Computed values

Calculations on Pb3S2Se (#164) with PBEsol yield a lattice parameter a of 4.221 angstrom, a unit-cell parameter c of 10.34 angstrom, a crystallographic density Dx of 7.962 g/cm3 and an average nearest-neighbor distance ⟨dNN⟩ of 2.971 angstrom. Calculations on Cs2KCo2F9 (P63/mmc) with PBE+U yield a lattice parameter a of 6.216 angstrom and a unit-cell parameter c of 15.11 angstrom. With PBEsol, we obtain for Y2Sc2InN5 (#107) ((001) biaxial strain, ε = -1%) a lattice parameter a of 3.277 angstrom, a unit-cell parameter c of 23.61 angstrom, a crystallographic density Dx of 5.929 g/cm3, an average nearest-neighbor distance ⟨dNN⟩ of 2.257 angstrom, a shortest bond length from N to its first coordination sphere of 2.167 angstrom and a lattice strain Δd/d0 of the (001) planes of 0.933 %. With PBE, we obtain for ordered Mg0.2Zn0.8Se0.2Te0.8 (#44) (uniaxial strain ∥ [001]: +2.4%) a lattice parameter a of 4.318 angstrom, a unit cell dimension b of 4.320 angstrom, a unit-cell parameter c of 31.54 angstrom, a crystallographic density Dx of 4.940 g/cm3, an average nearest-neighbor distance ⟨dNN⟩ of 2.652 angstrom and a shortest bond length from Mg to its first coordination sphere of 2.794 angstrom. With PBE, we obtain for ordered YTa0.5Nb0.5O4 (#21) (external pressure of 1.5 GPa) a lattice parameter a of 5.674 angstrom, a unit cell dimension b of 11.05 angstrom, a unit-cell parameter c of 5.673 angstrom, a crystallographic density Dx of 5.411 g/cm3, an average nearest-neighbor distance ⟨dNN⟩ of 2.021 angstrom and a shortest bond length from O to its first coordination sphere of 1.968 angstrom. With PBEsol, we obtain for Hg2Zn4Se3Te3 (P3m1) a lattice parameter a of 4.233 angstrom, a unit-cell parameter c of 21.00 angstrom, a crystallographic density Dx of 6.535 g/cm3, an average nearest-neighbor distance ⟨dNN⟩ of 2.537 angstrom, a shortest bond length from Zn to its first coordination sphere of 2.432 angstrom and a longest Zn bond length in the first coordination shell of 2.631 angstrom. Calculations on BaGd (#221) with LDA yield a lattice parameter a of 4.259 angstrom, a crystallographic density Dx of 6.333 g/cm3, an average nearest-neighbor distance ⟨dNN⟩ of 3.688 angstrom, a shortest bond length from Gd to its first coordination sphere of 3.688 angstrom and a longest Gd bond length in the first coordination shell of 3.688 angstrom. Calculations on ordered Cd0.5Hg0.5Se (#156) (uniaxial strain ∥ [1-100]: -1.2%) with PBE yield a lattice parameter a of 4.380 angstrom, a unit-cell parameter c of 7.219 angstrom, a crystallographic density Dx of 6.461 g/cm3, an average nearest-neighbor distance ⟨dNN⟩ of 2.692 angstrom, a shortest bond length from Hg to its first coordination sphere of 2.702 angstrom and a longest Hg bond length in the first coordination shell of 2.715 angstrom. Calculations on a sheet of MoS3 with PBEsol yield a lattice parameter a of 4.448 angstrom, a unit cell dimension b of 7.551 angstrom, an average nearest-neighbor distance ⟨dNN⟩ of 2.189 angstrom, a thickness between the outermost atoms of 6.146 angstrom, a shortest bond length from S to its first coordination sphere of 2.096 angstrom and a longest S bond length in the first coordination shell of 2.467 angstrom. With PBEsol, we obtain for ordered Si1.5Ge0.5C (#25) ((010) biaxial strain, ε = +0.8%) (remark: doubtful: the k-mesh, or the interpolation on it, may be too coarse) a lattice parameter a of 3.114 angstrom, a unit cell dimension b of 10.52 angstrom, a unit-cell parameter c of 4.844 angstrom, a crystallographic density Dx of 3.785 g/cm3, an average nearest-neighbor distance ⟨dNN⟩ of 1.989 angstrom and a shortest bond length from Ge to its first coordination sphere of 2.316 angstrom. Calculations on ordered Ge0.25Si0.75O2 (#65) ((001) biaxial strain, ε = +0.5%) with PBEsol yield a lattice parameter a of 6.019 angstrom, a unit cell dimension b of 6.062 angstrom, a unit-cell parameter c of 5.459 angstrom, a crystallographic density Dx of 4.749 g/cm3, an average nearest-neighbor distance ⟨dNN⟩ of 1.782 angstrom and a shortest bond length from Ge to its first coordination sphere of 1.859 angstrom. With PBE, we obtain for a 2D sheet of GeS a lattice parameter a of 3.486 angstrom, an average nearest-neighbor distance ⟨dNN⟩ of 2.429 angstrom and a thickness between the outermost atoms of 1.361 angstrom. Calculations on PtAg (#187) (uniaxial strain ∥ [0001]: +0.75%) with PBEsol yield a lattice parameter a of 2.752 angstrom, a unit-cell parameter c of 4.790 angstrom, a crystallographic density Dx of 16.01 g/cm3, an average nearest-neighbor distance ⟨dNN⟩ of 2.752 angstrom, a shortest bond length from Pt to its first coordination sphere of 2.752 angstrom and a longest Pt bond length in the first coordination shell of 2.874 angstrom. Calculations on ordered Hg0.25Zn0.75S (#115) with PBEsol yield a lattice parameter a of 3.857 angstrom, a unit-cell parameter c of 11.08 angstrom, a crystallographic density Dx of 5.290 g/cm3, an average nearest-neighbor distance ⟨dNN⟩ of 2.350 angstrom, a shortest bond length from S to its first coordination sphere of 2.322 angstrom and a longest S bond length in the first coordination shell of 2.523 angstrom. Calculations on cubic Li3Bi (Fm-3m) with r²SCAN yield a lattice parameter a of 6.682 angstrom, a crystallographic density Dx of 5.116 g/cm3 and an average nearest-neighbor distance ⟨dNN⟩ of 2.893 angstrom. Experiment gives it a = 6.71 Å (DO_3) and a density of 5.03 g/cm³ (cubic, X-ray). With PBEsol, we obtain for h-TiAl2 ((001) biaxial strain, ε = +1.5%) a lattice parameter a of 3.961 angstrom, a unit cell dimension b of 12.23 angstrom, a unit-cell parameter c of 3.929 angstrom, a crystallographic density Dx of 3.552 g/cm3, an average nearest-neighbor distance ⟨dNN⟩ of 2.735 angstrom and a shortest bond length from Ti to its first coordination sphere of 2.735 angstrom. In experiments on TiAl2 (Cmmm), a = 3.959, b = 12.094 Å (diffraction, on the paper's own axes). In experiments on unstrained TiAl2 (I41/amd), the density is 3.512 g/cm³ (X-ray density). With r²SCAN, we obtain for BaPbNb2O6 (#139) a lattice parameter a of 5.776 angstrom, a unit-cell parameter c of 8.134 angstrom, a crystallographic density Dx of 7.664 g/cm3 and an average nearest-neighbor distance ⟨dNN⟩ of 2.207 angstrom. Calculations on BiSbSe3 (#12) with PBE+D3(BJ) yield a lattice parameter a of 14.58 angstrom, a unit cell dimension b of 3.997 angstrom, a unit-cell parameter c of 9.185 angstrom, a crystallographic density Dx of 7.060 g/cm3, an average nearest-neighbor distance ⟨dNN⟩ of 2.715 angstrom and a conventional unit cell angle β of 93.73 degrees. Calculations on ordered LiTa0.5Nb0.5O3 (#148) with PBEsol yield a lattice parameter a of 5.162 angstrom, a unit-cell parameter c of 13.72 angstrom, a crystallographic density Dx of 6.037 g/cm3, an average nearest-neighbor distance ⟨dNN⟩ of 1.982 angstrom, a shortest bond length from Nb to its first coordination sphere of 1.980 angstrom and a longest Nb bond length in the first coordination shell of 1.980 angstrom. With rVV10, we obtain for IrTe2 (P-3m1) a lattice parameter a of 4.016 angstrom, a unit-cell parameter c of 5.565 angstrom, a crystallographic density Dx of 9.558 g/cm3 and an average nearest-neighbor distance ⟨dNN⟩ of 2.709 angstrom. In the lab, it shows a = 3.93 Å (CdI2 type) and a density of 10.3 g/cm³ (X-ray density). Calculations on ordered CdS0.5Se0.5 (#156) with PBE yield a lattice parameter a of 4.291 angstrom, a unit-cell parameter c of 7.006 angstrom, a crystallographic density Dx of 4.992 g/cm3, an average nearest-neighbor distance ⟨dNN⟩ of 2.600 angstrom, a shortest bond length from Se to its first coordination sphere of 2.658 angstrom and a longest Se bond length in the first coordination shell of 2.689 angstrom. With PBE, we obtain for TiSiO4 (#65) (uniaxial strain ∥ [100]: +0.8%) a lattice parameter a of 6.346 angstrom, a unit cell dimension b of 6.364 angstrom, a unit-cell parameter c of 2.796 angstrom, a crystallographic density Dx of 4.115 g/cm3, an average nearest-neighbor distance ⟨dNN⟩ of 1.844 angstrom and a shortest bond length from Si to its first coordination sphere of 1.816 angstrom. With PBEsol, we obtain for rock-salt YBi (#225) a lattice parameter a of 6.237 angstrom, a crystallographic density Dx of 8.156 g/cm3 and an average nearest-neighbor distance ⟨dNN⟩ of 3.118 angstrom. In experiments on YBi (Fm-3m), a = 6.256 Å (NaCl type). Calculations on trigonal Te (P3121) with PBE yield a lattice parameter a of 4.516 angstrom, a unit-cell parameter c of 5.954 angstrom, a crystallographic density Dx of 6.045 g/cm3, an average nearest-neighbor distance ⟨dNN⟩ of 2.891 angstrom, a shortest bond length from Te to its first coordination sphere of 2.891 angstrom and a longest Te bond length in the first coordination shell of 2.891 angstrom. When Te (P3121) is measured, a = 4.457, c = 5.929 Å (hexagonal (A8), 293 K) and the density is 6.24 g/cm³ (hexagonal-rhombohedral, 293 K). Calculations on Nb2W2Mo (#8) with r²SCAN yield a lattice parameter a of 13.19 angstrom, a unit cell dimension b of 4.555 angstrom, a unit-cell parameter c of 2.783 angstrom, a crystallographic density Dx of 13.02 g/cm3, an average nearest-neighbor distance ⟨dNN⟩ of 2.755 angstrom and a conventional unit cell angle β of 97.90 degrees. Calculations on ordered MoSSe0.75Te0.25 (#156) with PBE+D3(BJ) yield a lattice parameter a of 3.236 angstrom, a unit-cell parameter c of 25.00 angstrom, a crystallographic density Dx of 6.419 g/cm3, an average nearest-neighbor distance ⟨dNN⟩ of 2.461 angstrom, a shortest bond length from S to its first coordination sphere of 2.399 angstrom and a longest S bond length in the first coordination shell of 2.411 angstrom. Calculations on Heusler FeCo2In (Fm-3m) (at 6 GPa) with PBEsol yield a lattice parameter a of 5.824 angstrom, a crystallographic density Dx of 9.702 g/cm3, an average nearest-neighbor distance ⟨dNN⟩ of 2.522 angstrom, a shortest bond length from In to its first coordination sphere of 2.522 angstrom, a longest In bond length in the first coordination shell of 2.522 angstrom and a volume strain εV of -2.963 %. Measurements on FeCo2In (Fm-3m) at ambient pressure find a = 5.716 Å (diffraction). With r²SCAN, we obtain for KOs2S6 (Fd-3m) (at 4 GPa) a lattice parameter a of 11.67 angstrom, a crystallographic density Dx of 5.115 g/cm3, an average nearest-neighbor distance ⟨dNN⟩ of 2.423 angstrom, a shortest bond length from K to its first coordination sphere of 3.342 angstrom, a longest K bond length in the first coordination shell of 3.342 angstrom and a volume strain εV of -7.058 %. Calculations on KScO2 (#166) with PBE yield a lattice parameter a of 3.248 angstrom, a unit-cell parameter c of 18.48 angstrom, a crystallographic density Dx of 3.424 g/cm3, an average nearest-neighbor distance ⟨dNN⟩ of 2.311 angstrom, a shortest bond length from K to its first coordination sphere of 2.732 angstrom and a longest K bond length in the first coordination shell of 2.732 angstrom. As measured, it has a = 3.22, c = 18.3 Å (α-NaFeO2 type, powder) and a density of 3.46 g/cm³ (α-NaFeO2 type, powder). With PBEsol, we obtain for Li2Pt7Pd7 (#5) ((001) biaxial strain, ε = +1.5%) a lattice parameter a of 9.599 angstrom, a unit cell dimension b of 5.527 angstrom, a unit-cell parameter c of 9.356 angstrom, a crystallographic density Dx of 15.11 g/cm3, an average nearest-neighbor distance ⟨dNN⟩ of 2.697 angstrom and a shortest bond length from Pd to its first coordination sphere of 2.679 angstrom. Calculations on V8CN (#123) (external pressure of 6 GPa) with PBE yield a lattice parameter a of 3.918 angstrom, a unit-cell parameter c of 7.819 angstrom, a crystallographic density Dx of 5.998 g/cm3, an average nearest-neighbor distance ⟨dNN⟩ of 2.114 angstrom, a shortest bond length from C to its first coordination sphere of 1.959 angstrom and a longest C bond length in the first coordination shell of 1.971 angstrom. With PBEsol, we obtain for Mg4Zn3O7 (#166) a lattice parameter a of 3.003 angstrom, a unit-cell parameter c of 51.17 angstrom, a crystallographic density Dx of 5.055 g/cm3, an average nearest-neighbor distance ⟨dNN⟩ of 2.109 angstrom, a shortest bond length from O to its first coordination sphere of 2.099 angstrom and a longest O bond length in the first coordination shell of 2.140 angstrom.